Simulation summary

Q: What does PET-OMAD-S (machine-learned potential) give for Pb6TeS2Se3 (Cm)?
A: The volume is 28.8 Å³ per atom.

Q: What does SCAN give for hexagonal RuNbS4 (#187) (remark: doubtful: it includes the strain energy of another functional's geometry)?
A: The formation energy is -0.73 eV per atom.

Q: What does MACE-MPA-0 (machine-learned potential) give for Mo10Ge3Si3 (Fmm2)?
A: The formation energy is -0.28 eV per atom.

Q: What does SevenNet-l3i5 (machine-learned potential) give for orthorhombic yttrium orthoniobate (#44)?
A: The bulk modulus is 95 GPa.

Task: estimate the DFT-r2SCAN result for LuCuO2 (R-3m) (at 1.5 GPa).
Answer: volume 14.4 Å³ per atom

Q: What does DFT-PBE give for trigonal ordered In0.5Ga0.5N (#156) (+2.4% (0001) biaxial strain) (remark: doubtful: the gap is so narrow that the bands may be inverted)?
A: The hole mass (harmonic mean over directions) is 0.147 m_e.

Q: What does DFT-r2SCAN give for tetragonal ordered Sn0.25Si0.75 (#115) (+3% biaxial strain in (001), no Poisson relaxation)?
A: The energy relative to the unstrained cell is 22.22 meV/atom and the mean in-plane stress, positive in tension is 4.798 GPa.

Q: What does GFN1-xTB (tight binding) give for monoclinic WSSe (#8)?
A: The hole mass (harmonic mean over directions) is 0.726 m_e.

Task: estimate the DFT-r2SCAN result for trigonal AgCuSnBi (#156).
Answer: formation energy 0.09 eV per atom

Task: estimate the PET-OMAD-S (machine-learned potential) result for trigonal ZrTa3Nb4N8 (#156).
Answer: elastic constant C44 179.0 GPa, Poisson's ratio (Hill average) 0.261, longitudinal speed of sound in a polycrystal 6.842 km/s, transverse speed of sound in a polycrystal 3.893 km/s and elastic Debye temperature 586.8 K

Task: estimate the r2SCAN+rVV10 result for NaVO2 (C2/m) (+2.4% biaxial strain in the (100) plane, other dimensions held).
Answer: density of states within about 0.4 eV of the Fermi level 0.448 states/eV per atom, largest spin moment on one atom 1.761 μB, energy relative to the unstrained cell 11.76 meV/atom and mean in-plane stress, positive in tension 7.289 GPa
In experiments on unstrained NaVO2 (C2/m), the ordered moment is 0.98 μB (powder, for V).

Q: What does DFT-PBE give for Ge7C (P-43m) (+3% biaxial strain in the (001) plane, other dimensions held)?
A: The calculated band gap is 0.00 eV.

Task: estimate the LDA (VWN) result for cubic Ca2As (#225).
Answer: density of states within about 0.2 eV of the Fermi level 0.474 states/eV per atom and mean Fermi velocity 4.670 10⁵ m/s

Q: What does DFT-r2SCAN give for tetragonal dimolybdenum nitride (-2% (001) biaxial strain)?
A: The volume is 11.8 Å³ per atom.
Experiment gives unstrained Mo2N (I41/amd) a volume of 11.76 Å³/atom (diffraction).

Q: What does DFT-PBEsol give for rhombohedral Na2HCl (#166) (-0.5% (10-10) biaxial strain)?
A: The energy relative to the unstrained cell is 0.273 meV/atom and the mean in-plane stress, positive in tension is -0.228 GPa.

Task: estimate the DFT-PBEsol result for HfZrTi2N4 (Pmmm) (+0.8% biaxial strain in the (010) plane).
Answer: volume 10.8 Å³ per atom

Task: estimate the PBE+D3(BJ) result for trigonal ZrPt2Se6 (#164) (-1% uniaxial deformation along [1-100]).
Answer: mean transverse strain 0.322 %

Q: What does DFT (LDA) give for fcc cobalt metal (+1.5% axial strain along [111] at fixed cross-section)?
A: The magnetic moment is 1.50 μB per atom.
In the lab, unstrained Co (close-packed cubic, Fm-3m) shows a saturation moment per atom of 1.7 μB.

Task: estimate the MS2 result for tetragonal Y2Se2Te (#119).
Answer: calculated band gap 0.73 eV

Task: estimate the DFT-PBEsol result for SrV2P4O14 (P-1).
Answer: volume 12.2 Å³ per atom

Q: What does DFT-r2SCAN give for β-germanium(IV) nitride?
A: The calculated band gap is 2.67 eV.

Q: What does PBE+U give for tetragonal VTaO4 (#109)?
A: The largest spin moment on one atom is 1.900 μB.

Q: What does MACE-MPA-0 (machine-learned potential) give for tetragonal ditungsten nitride (#136)?
A: The volume is 12.6 Å³ per atom.

Task: estimate the DFT-HSE06 result for Suzuki phase Na6CdCl8.
Answer: calculated band gap 5.68 eV